{"compound": "bcc elemental sodium", "system": "+1% biaxial strain in the (110) plane", "method": "PBEsol", "remark": "doubtful", "mean atomic volume [Å^3/atom]": 36.6, "measured": "unstrained Na (Im-3m): volume = 37.71 Å³/atom (5 K, diffraction)"}
{"compound": "delafossite silver indium oxide", "space_group": "R-3m", "system": "+0.5% biaxial strain in the (0001) plane", "method": "PBEsol", "mean atomic volume [Å^3/atom]": 14.7, "measured": "unstrained AgInO2 (R-3m): volume = 14.63 Å³/atom (diffraction)"}
{"compound": "orthorhombic Al3Mg5", "space_group": "Amm2", "method": "PBEsol", "mean atomic volume [Å^3/atom]": 19.7}
{"compound": "graphite (carbon)", "space_group": "P63/mmc", "system": "-4.5% uniaxial strain along [11-20]", "method": "LDA", "mean atomic volume [Å^3/atom]": 8.3, "measured": "unstrained C (P63/mmc): volume = 8.82 Å³/atom (diffraction)"}